Calculated properties

At the LDA level, AlTiNi₂ (Fm3̄m) shows an average volume per atom of 12.0 Å³ per atom.

At the MS2 level, AuTeI (P2₁/c) shows an average volume per atom of 34.5 Å³ per atom. Experiment gives it a volume of 32.36 Å³/atom (diffraction).

According to LDA, ZnYCsSe₃ (Cmcm) has an average volume per atom of 27.8 Å³ per atom. In the lab, it shows a volume of 29.82 Å³/atom (153 K, diffraction).

At the HSE06+D3 level, CaC2 (I4/mmm) shows an average volume per atom of 15.4 Å³ per atom. Measurements on CaC2 (P-1) find a volume of 16.32 Å³/atom (diffraction).